Simulation summary

Calculations on MgBi (P-6m2) (under biaxial strain of +2% in the (0001) plane) with PBEsol yield a cell parameter a of 3.720 Å, a lattice parameter c of 4.482 Å, a crystallographic density D_x of 7.212 g/cc, a nearest-neighbor distance averaged over all atoms of 3.104 Å, a distance from bismuth to the closest atom in its first coordination shell of 3.104 Å and a maximum first-shell Bi–neighbour separation r_max of 3.104 Å. With PBE, we obtain for CsCl-type cobalt monoaluminide a cell parameter a of 2.851 Å, a crystallographic density D_x of 6.155 g/cc, a nearest-neighbor distance averaged over all atoms of 2.469 Å, a distance from cobalt to the closest atom in its first coordination shell of 2.469 Å and a maximum first-shell Co–neighbour separation r_max of 2.469 Å. Experiment gives it a = 2.86 Å and a density of 6.04 g/cm³ (cubic, theoretical density). Calculations on In3BAs4 (Pm) (ε_[010] = +3%, uniaxial) with PBE yield a cell parameter a of 6.775 Å, a unit-cell parameter b of 4.222 Å, a lattice parameter c of 7.133 Å, a crystallographic density D_x of 5.331 g/cc, a nearest-neighbor distance averaged over all atoms of 2.398 Å and a distance from boron to the closest atom in its first coordination shell of 2.092 Å. With PBEsol, we obtain for GaSn11 (Cm) (under biaxial strain of -0.8% in the (001) plane) a cell parameter a of 18.04 Å, a unit-cell parameter b of 5.560 Å, a lattice parameter c of 6.279 Å, a crystallographic density D_x of 7.350 g/cc, a nearest-neighbor distance averaged over all atoms of 2.957 Å and a distance from gallium to the closest atom in its first coordination shell of 2.810 Å. With PBE+D3(BJ), we obtain for ordered Mg0.5Zn0.5H2O2 (P2/m) (under biaxial strain of +1.2% in the (100) plane) a cell parameter a of 4.543 Å, a unit-cell parameter b of 3.221 Å, a lattice parameter c of 5.574 Å, a crystallographic density D_x of 3.210 g/cc, a nearest-neighbor distance averaged over all atoms of 1.203 Å and a distance from hydrogen to the closest atom in its first coordination shell of 0.973 Å. With PBE, we obtain for CaMgTe4 (P21/c) a cell parameter a of 7.384 Å, a unit-cell parameter b of 7.320 Å, a lattice parameter c of 7.340 Å, a crystallographic density D_x of 4.813 g/cc, a nearest-neighbor distance averaged over all atoms of 2.887 Å and a conventional-cell β of 91.70 degrees. With r2SCAN, we obtain for Zn3InScO6 (R3m) (ε_[11-20] = +3%, uniaxial) a cell parameter a of 3.372 Å, a lattice parameter c of 41.41 Å, a crystallographic density D_x of 5.396 g/cc, a nearest-neighbor distance averaged over all atoms of 1.992 Å, a distance from zinc to the closest atom in its first coordination shell of 1.935 Å and a maximum first-shell Zn–neighbour separation r_max of 2.060 Å. Calculations on IrPt2PdSi4 (Pm) (ε_[010] = -0.5%, uniaxial) with PBEsol yield a cell parameter a of 5.494 Å, a unit-cell parameter b of 3.533 Å, a lattice parameter c of 5.996 Å, a crystallographic density D_x of 11.43 g/cc, a nearest-neighbor distance averaged over all atoms of 2.408 Å and a distance from palladium to the closest atom in its first coordination shell of 2.398 Å. With PBEsol, we obtain for Li4H4SeSO10 (P1) (ε_[100] = -1%, uniaxial) a cell parameter a of 4.805 Å, a unit-cell parameter b of 5.552 Å, a lattice parameter c of 8.333 Å, a crystallographic density D_x of 2.363 g/cc, a nearest-neighbor distance averaged over all atoms of 1.470 Å and a distance from lithium to the closest atom in its first coordination shell of 1.914 Å. Calculations on a 2D sheet of In6Se5S (-1% uniaxial strain along the shortest lattice vector) with r2SCAN yield a cell parameter a of 3.971 Å, a unit-cell parameter b of 20.89 Å, a nearest-neighbor distance averaged over all atoms of 2.616 Å, a thickness between the outermost atoms of 5.386 Å, a distance from indium to the closest atom in its first coordination shell of 2.538 Å and a maximum first-shell In–neighbour separation r_max of 2.798 Å. With r2SCAN, we obtain for LiAc4HgGe2 (R-3m) a cell parameter a of 5.590 Å, a lattice parameter c of 27.52 Å, a crystallographic density D_x of 8.435 g/cc, a nearest-neighbor distance averaged over all atoms of 3.372 Å, a distance from actinium to the closest atom in its first coordination shell of 3.345 Å and a maximum first-shell Ac–neighbour separation r_max of 3.965 Å. Calculations on Cr3Si-type Mo3Pt (ε_[111] = -0.8%, uniaxial) with PBEsol yield a cell parameter a of 4.956 Å, a crystallographic density D_x of 13.18 g/cc, a nearest-neighbor distance averaged over all atoms of 2.550 Å, a distance from molybdenum to the closest atom in its first coordination shell of 2.478 Å, a maximum first-shell Mo–neighbour separation r_max of 3.063 Å and a mean ε_trans of 0.336 %. As measured, unstrained Mo3Pt (A15, Pm-3n) has a = 4.989 Å.